Calculated properties

With PET-OMat-S (machine-learned potential), we obtain for Mn2PtNi5 (space group P4/mmm) an isotropic shear modulus μ (Hill approximation) of 91.57 GPa, an E_VRH of 232.3 GPa, a stiffness matrix element C11 of 242.4 GPa, a stiffness matrix element C12 of 129.2 GPa, a stiffness matrix element C13 of 131.7 GPa and a stiffness matrix element C33 of 234.0 GPa. Calculations on theta-TaN (space group P-6m2) (+2.4% (0001) biaxial strain) with MACE-MPA-0 (machine-learned potential) yield a V/N of 11 Å^3/atom. Measurements on unstrained TaN (P-6m2) find a volume of 10.78 Å³/atom (diffraction). Calculations on LiBiO3 (space group R3c) (lattice fixed to that of LiNbO3) with PBEsol (remark: without LO-TO splitting) yield a highest optical phonon frequency at Γ of 669 1/cm. Calculations on PdNi2 (space group C2/c) (-0.8% (010) biaxial strain) with PBEsol yield a net magnetic moment μ of 0.6 μB/atom. Calculations on rock-salt VH (space group Fm-3m) with LAK yield a V/N of 8 Å^3/atom. Calculations on Tl2AuInCl6 (space group P-3m1) with MACE-MPA-0 (machine-learned potential) yield a lowest Γ-point phonon frequency excluding acoustic modes (imaginary reported as negative) of -73.10 1/cm. With PBE, we obtain for Pb5CdS4Se2 (space group C2/m) a V/N of 27 Å^3/atom. Calculations on Hf2Ni (space group I4/mcm) with r2SCAN yield a near-Fermi-level density of states (DOS, window half-width ≈ 0.2 eV) of 0.832 states/eV per atom.